Simulation summary

crystal; symmetry; method; volume [Å³/atom]; observed
TiSn2S6; C2/m; LDA; 20.4; -
SnGe3; Pmn21; PBE; 26.8; -
Ta2O5; Cmmm; MACE-MPA-0 (machine-learned potential); 14.2; Ta2O5 (Pmmm): volume = 12.73 Å³/atom (diffraction)
SnHfSiO6; P2; PBEsol; 20.0; -
TiVO4; I-4m2; PBE; 11.4; -
ScAl2InN4; Cmmm; PBE; 10.6; -
zincblende ZnS; -; PBE+D3; 19.4; volume = 19.84 Å³/atom (diffraction)
Te; Pm-3m; PBE; 32.5; Te (P3121): volume = 34.00 Å³/atom (diffraction)
Ca12Si3GeO4; Pmm2; PBEsol; 20.4; -
Rh3Ni2; C2/m; MACE-MPA-0 (machine-learned potential); 13.1; -
epsilon-GaSe; -; PBE+D3(BJ); 24.5; volume = 24.14 Å³/atom (diffraction)
Sb8Se5STe6; P1; PBE+D3(BJ); 28.9; -
Al4P3As; Amm2; PBE; 21.6; -
Ge2Sb2SeS4; Cm; LDA; 22.4; -
Pd2Pt2GeSi3; Pm; PBE; 15.6; -
Cs2LiGaH6; P-3m1; PBE; 16.7; -
Cd2MgZn3O6; P1; MACE-MPA-0 (machine-learned potential); 13.8; -
Li6MnCl8; Fm-3m; r2SCAN+rVV10; 17.7; -
NaGaTe2; I4/mcm; vdW-DF-cx; 28.3; -
Al2NP; P3m1; r2SCAN+rVV10; 14.9; -
In2AlAs3; Imm2; PBEsol; 26.2; -
HfTiS4; Pc; PET-OMat-S (machine-learned potential); 18.7; -
InAlO3; Cm; LDA; 11.1; -
Pt3Ni4; C2/m; PBE; 13.2; -
r-TiAl2; -; EAM (force field); 16.6; TiAl2 (Cmmm): volume = 16.09 Å³/atom (diffraction)
PbCdTe2; R-3m; PBE; 32.0; -
Ga2Al2AsP3; Pm; LDA; 20.6; -
Al4Ga2NP2As3; Cm; PET-MAD-S 1.6 (machine-learned potential); 19.8; -
ZrSiO4; P2; MACE-MPA-0 (machine-learned potential); 17.2; ZrSiO4 (I41/amd): volume = 10.90 Å³/atom (diffraction)
HfSiO4; I41/amd; PET-OMat-S (machine-learned potential); 11.0; volume = 10.73 Å³/atom (diffraction)
Li4Mg2AuGa; R3m; PBE; 17.2; -
cubic Li2S; -; PBEsol; 15.4; volume = 15.62 Å³/atom (diffraction)